YB2C2 (I4/mcm, tetragonal) | PET-MAD-S 1.6 (machine-learned potential) | V/N: 10.4 Å3/atom
K2NaLiSSe (Pmm2) | r2SCAN+D3(BJ) | V/N: 24.6 Å3/atom
MgO (Fm-3m, cubic), +3.6% isotropic strain within the (110) plane | BEEF-vdW | V/N: 10.3 Å3/atom; vs experiment: unstrained MgO (Fm-3m): volume 9.44 Å³/atom (diffraction)
SrPtGa3 (I4mm, tetragonal) | HSE06 | V/N: 20.7 Å3/atom
MnAlSi (I4mm, tetragonal) | WC | V/N: 12.0 Å3/atom
Be3As2 (P63/mmc, hexagonal) | PET-OMat-S (machine-learned potential) | V/N: 15.5 Å3/atom
Ga2PSb (Cm, monoclinic) | PET-MAD-S 1.6 (machine-learned potential) | V/N: 24.3 Å3/atom
MnCo2 (Fd-3m, cubic) | LDA | V/N: 11.1 Å3/atom
Zr3Mo (Immm, orthorhombic) | r²SCAN | V/N: 21.1 Å3/atom
monoclinic As2Te3, uniaxial [001] strain of -3% | r2SCAN+D3(BJ) | V/N: 28.6 Å3/atom; vs experiment: unstrained As2Te3 (C2/m): volume 28.35 Å³/atom (300 K, diffraction)
NbCo2B2 (Fmmm, orthorhombic) | PET-OMat-S (machine-learned potential) | V/N: 9.7 Å3/atom
Pb3CdSeTe3 (Amm2, orthorhombic) | r2SCAN+SOC | V/N: 33.6 Å3/atom